DFT results

As measured, InS (orthorhombic, Pnnm) has a band gap of 2.11 eV (single crystal, 10 K, optical absorption). DFT (LDA) gives the indium sulfide InS (P-6m2, #187) a calculated bandgap of 0.5 eV.
r²SCAN0 predicts that the rubidium silver oxide RbAgO2 (Pmmm, #47) (constrained to the KAgO2 lattice) has a calculated bandgap of 3.4 eV.